Calculated properties

- rock-salt indium arsenide: DFT-PBE density of states N(E) averaged over approximately EF ± 0.2 eV 0.560 states/eV per atom, average Fermi velocity 8.264 10⁵ m/s
- WHfSe2Te2 (space group P-6m2): DFT (LDA) density of states N(E) averaged over approximately EF ± 0.2 eV 0.639 states/eV per atom
- La2TiCoO6 (space group Fm-3m): TPSS density of states N(E) averaged over approximately EF ± 0.2 eV 0.511 states/eV per atom, spin polarization near EF -78.85 %, largest local magnetic moment (spin contribution) 2.570 μB; vs experiment: La2TiCoO6 (P21/c): ordered moment 2.88 μB (for Co, 1.5 K, neutron powder diffraction)
- Cd3CTe (space group Pmmm), pressurized to 1 GPa: DFT-PBE density of states N(E) averaged over approximately EF ± 0.2 eV 0.244 states/eV per atom
- PbSi4C3Ge2 (space group I-4m2), in the unit cell of SnSi4C3Ge2: DFT-PBEsol density of states N(E) averaged over approximately EF ± 0.2 eV 0.118 states/eV per atom
- Ba2ZrTaO6 (space group P4/mmm), -1% [100] uniaxial strain: RPBE density of states N(E) averaged over approximately EF ± 0.2 eV 0.198 states/eV per atom
- InS (indium monosulfide) (space group Pm-3m): DFT (r2SCAN) density of states N(E) averaged over approximately EF ± 0.2 eV 0.235 states/eV per atom, average Fermi velocity 11.24 10⁵ m/s, energy per atom referenced to the I4/mcm structure 342.9 meV atom⁻¹
- 1T-VS2 (space group P-3m1), on the lattice of CrS2: r²SCAN+rVV10 (remark: doubtful) density of states N(E) averaged over approximately EF ± 0.2 eV 0.397 states/eV per atom, spin polarization near EF 88.51 %
- BaSrRu2O6 (space group Amm2), +2.4% biaxial strain in the (001) plane: DFT-PBEsol density of states N(E) averaged over approximately EF ± 0.2 eV 0.618 states/eV per atom, strain energy 13.93 meV atom⁻¹, average of the two in-plane principal stresses (tension taken as positive) 7.699 GPa
- InGaAsSb (space group R3m), -2% [0001] uniaxial strain: DFT-PBEsol density of states N(E) averaged over approximately EF ± 0.2 eV 0.102 states/eV per atom, strain energy 3.010 meV atom⁻¹, applied uniaxial stress (σ > 0 for tension) -1.692 GPa
- CoNiPAs (space group Pmm2): WC density of states N(E) averaged over approximately EF ± 0.2 eV 0.599 states/eV per atom
- NbWSi4 (space group Amm2), +2.25% (010) biaxial strain: DFT-PBE density of states N(E) averaged over approximately EF ± 0.2 eV 0.599 states/eV per atom, strain energy 11.32 meV atom⁻¹, average of the two in-plane principal stresses (tension taken as positive) 5.263 GPa
- CrMnSe2 (space group Imm2): DFT (r2SCAN) density of states N(E) averaged over approximately EF ± 0.2 eV 0.520 states/eV per atom, spin polarization near EF 30.65 %, largest local magnetic moment (spin contribution) 4.239 μB
- Pd6GeSi2 (space group P-62m), +1% [11-20] uniaxial strain: DFT (r2SCAN) density of states N(E) averaged over approximately EF ± 0.2 eV 0.223 states/eV per atom, strain energy 0.294 meV atom⁻¹, applied uniaxial stress (σ > 0 for tension) 0.655 GPa
- CaCdZnSb2 (space group P3m1): DFT-PBE (remark: doubtful) density of states N(E) averaged over approximately EF ± 0.2 eV 0.035 states/eV per atom
- TiMo (space group Pm-3m): MS2 density of states N(E) averaged over approximately EF ± 0.2 eV 1.772 states/eV per atom, average Fermi velocity 4.090 10⁵ m/s
- Cd3SnTe4 (space group R3m), in the unit cell of SnGe3Te4: DFT (LDA) density of states N(E) averaged over approximately EF ± 0.2 eV 0.217 states/eV per atom
- Ge2PbC3 (space group P3m1): DFT (r2SCAN) density of states N(E) averaged over approximately EF ± 0.2 eV 0.144 states/eV per atom
- NbSnS2Se2 (space group P3m1): PBE+D3(BJ) density of states N(E) averaged over approximately EF ± 0.2 eV 0.389 states/eV per atom
- CaCu5-type lanthanum pentanickel, +3% (11-20) biaxial strain: vdW-DF-C09 density of states N(E) averaged over approximately EF ± 0.2 eV 1.200 states/eV per atom
- SnSi2CGe2 (space group I-4m2): DFT-PBE density of states N(E) averaged over approximately EF ± 0.2 eV 0.240 states/eV per atom
- VMoO5 (vanadyl molybdate), isolated sheet, -2% in-plane uniaxial strain perpendicular to the shortest lattice vector: DFT-PBEsol density of states N(E) averaged over approximately EF ± 0.2 eV 0.223 states/eV per atom, spin polarization near EF 27.71 %, largest local magnetic moment (spin contribution) 0.346 μB, 2D uniaxial stress σ (positive in tension) -0.608 N/m
- ZrTaSi2 (space group Pmmm): AM05 density of states N(E) averaged over approximately EF ± 0.2 eV 0.512 states/eV per atom, average Fermi velocity 5.819 10⁵ m/s
- MoSi2-type AlAu2 (space group I4/mmm): DFT (r2SCAN) density of states N(E) averaged over approximately EF ± 0.2 eV 0.221 states/eV per atom, average Fermi velocity 12.34 10⁵ m/s